InSb-I: theory against experiment

Electronic dielectric constant
- calculated, HSEsol: 14
- calculated, hybrid DFT (HSE06): 14.5
- calculated, HSE06+D3: 13.1
- calculated, HSE06, on the structure from r2SCAN+rVV10: 14.08
- experiment: 15.68 (cubic)
- experiment: 15.7 (used at 9-11 um)

TO phonon
- calculated, hybrid DFT (HSE06): 177 cm⁻¹
- calculated, DFT (PBE): 165 cm⁻¹
- calculated, HSE06+D3: 188 cm⁻¹
- calculated, vdW-DF-cx: 172 cm⁻¹
- calculated, optB88-vdW: 166 cm⁻¹
- calculated, DFT-LDA: 178 cm⁻¹
- calculated, r2SCAN+D4: 176 cm⁻¹
- calculated, r2SCAN0: 183 cm⁻¹
- calculated, DFT (r2SCAN): 174 cm⁻¹
- calculated, PBE0: 179 cm⁻¹
- calculated, optB86b-vdW: 170 cm⁻¹
- calculated, DFT (PBEsol): 173 cm⁻¹
- calculated, BEEF-vdW: 161 cm⁻¹
- calculated, revPBE+D3: 177 cm⁻¹
- experiment: 179 cm⁻¹ (cubic)

Formation energy
- calculated, PET-MAD-S 1.6 (machine-learned potential): -0.24 eV/atom
- calculated, rSCAN: -0.24 eV/atom
- calculated, revPBE: -0.149 eV/atom
- calculated, DFT (PBEsol): -0.076 eV/atom
- calculated, PET-OMat-S+D3(BJ) (machine-learned potential): -0.03 eV/atom
- calculated, PBE0: -0.252 eV/atom
- calculated, r2SCAN+rVV10, corrected for spin-orbit coupling: -0.204 eV/atom
- calculated, hybrid DFT (HSE06): -0.227 eV/atom
- calculated, DFT (PBE): -0.123 eV/atom
- calculated, DFT (r2SCAN): -0.249 eV/atom
- calculated, SCAN: -0.178 eV/atom
- calculated, DFT-LDA: -0.086 eV/atom
- calculated, r2SCAN+D3: -0.213 eV/atom
- calculated, PET-OMat-S (machine-learned potential): -0.113 eV/atom
- experiment: -30.5 kJ/mol, or -0.158 eV/atom (formation enthalpy, zincblende, 300 K)
- experiment: -30.7 kJ/mol, or -0.159 eV/atom (formation enthalpy, ZnS type, 298 K)
- experiment: -31 kJ/mol, or -0.16 eV/atom (formation enthalpy, 298 K, thermochemical tables)
- experiment: -7.44 kcal/mol, or -0.161 eV/atom (formation enthalpy, 298 K)